DFT results

## NiZnC4N4 (P4_2/mcm)
ωB97X results
calculated minimum vertical band gap: 10.52 eV

## PbGe2Cl6 (C2/m), -3% uniaxial strain along [100], other dimensions held
HSE06 results
calculated minimum vertical band gap: 3.717 eV
hole effective mass mh* harmonically averaged over directions: 1.980 mₑ

## C14H14Cl2N2OZn (P-1)
GW (G0W0 from PBEsol) results
calculated minimum vertical band gap: 3.849 eV

## CaPb2Hf3O9 (Cmmm)
HSE06 results
calculated minimum vertical band gap: 4.282 eV

## C7H8Te (P21)
DD-PBE0 results
calculated minimum vertical band gap: 4.844 eV

## BaCaAl4Se4Te4 (C222), +1.5% uniaxial strain along [010]
HSE06 results
calculated minimum vertical band gap: 3.307 eV

## CaMgCu2P2 (P-3m1)
HSE06 results
remark: doubtful
calculated minimum vertical band gap: 1.559 eV

## CS2 (carbon disulphide) (P4_2/mnm), at 1.5 GPa
HISS results
calculated minimum vertical band gap: 3.771 eV

## PbSiO4 (F-43m)
SCAN results
calculated minimum vertical band gap: 1.711 eV

## BaIn2O4 (P2_1/m), +0.8% biaxial strain in the (100) plane
TPSSh results
calculated minimum vertical band gap: 3.266 eV
lab value: unstrained BaIn2O4 (monoclinic, P21/c): band gap = 2.8 eV (powder, diffuse reflectance)

## PtS2 (platinum(IV) sulfide) (R-3m), at 6 GPa
HSE06+D3 results
calculated minimum vertical band gap: 1.912 eV

## Ge2S3 (R-3)
vdW-DF2 results
calculated minimum vertical band gap: 0.449 eV

## C4Cl3CoO4Si (R3), at 4.5 GPa
PBEsol0 results
calculated minimum vertical band gap: 6.009 eV

## BaAl2ZrO6 (R-3)
vdW-DF2 results
calculated minimum vertical band gap: 3.532 eV

## In7GaSe4S4 (P3m1)
evGW0@r2SCAN results
calculated minimum vertical band gap: 1.556 eV

## C10H8Br2Cl2N2Pt (P-1)
HSE06+D3(BJ) results
calculated minimum vertical band gap: 3.371 eV

## Zr2HfS2Se4 (P3m1), -1.5% biaxial strain in the (0001) plane
rev-vdW-DF2 results
remark: doubtful: the gap is so narrow that the bands may be crossed or inverted
calculated minimum vertical band gap: 0.894 eV

## C2H6Hg2O6S2 (C2/c), at 6 GPa
r2SCAN+D3(BJ) results
calculated minimum vertical band gap: 3.306 eV

## ZnTe (P63mc), started as P63mc (form 2)
PBE0@PBE results
calculated minimum vertical band gap: 2.839 eV
lab value: ZnTe (F-43m): band gap = 2.26 eV (bulk)

## SiI3 (hexaiododisilane) (R-3)
DD-r2SCANH results
calculated minimum vertical band gap: 5.031 eV

## C12H16NiO2Se8 (P-1)
HSE06+D3(BJ) results
remark: doubtful: it relaxed to a cell whose proportions differ from the given one's by over 8%
calculated minimum vertical band gap: 0.913 eV
hole effective mass mh* harmonically averaged over directions: 2.578 mₑ

## tetragonal SrHfO3 (I4/mcm)
r2SCANh results
calculated minimum vertical band gap: 5.549 eV
lab value: SrHfO3 (Pnma): band gap = 6.1 eV (film, spectroscopic ellipsometry)

## BaAu2SiS3Se (P1), on the lattice of BaAg2SiS3Se
LDA results
calculated minimum vertical band gap: 0.785 eV

## Hg3WN4 (I-42m)
r2SCAN results
remark: doubtful: the gap is so narrow that the bands may be crossed or inverted
calculated minimum vertical band gap: 0.758 eV